At the PBEsol level, HfZrGe4Si2O16 [C2/m] (-2.25% biaxial strain in the (001) plane, other dimensions held) shows a computed lowest direct bandgap of 1.915 eV. At the HSE06@PBE level, antimony selenide [Pnma] (-0.75% uniaxial strain along [010]) shows a computed lowest direct bandgap of 1.242 eV. In the lab, unstrained Sb2Se3 (orthorhombic, Pnma) shows a smallest direct gap of 1.17 eV (298 K). According to r²SCAN, Mg2ZnO3 [P-3m1] (-1% uniaxial strain along [0001]) has a computed lowest direct bandgap of 3.800 eV. At the GW (G0W0 from PBE) level, gallium phosphate [I-4] (on the lattice of AlPO4) shows a computed lowest direct bandgap of 7.869 eV. Measurements on unstrained GaPO4 (P3121) find a band gap of 7.1 eV.